First-principles data

1. Zr₄CuHg₃ (space group I4/mmm, No. 139): PBE magnetization M 0.00 μB per atom
2. FeB (space group Cmcm, No. 63): LDA largest atomic magnetic moment 0.51 Bohr magnetons, magnetisation μ0M 0.00 T, unsigned degree of spin polarisation at EF 0.0 %; vs measured: FeB (FeB type, Pnma): saturation moment per atom 0.56 μB (bulk magnetic measurements); FeB (Pnma): ordered moment 1.1 μB (for Fe, 4 K, magnetisation)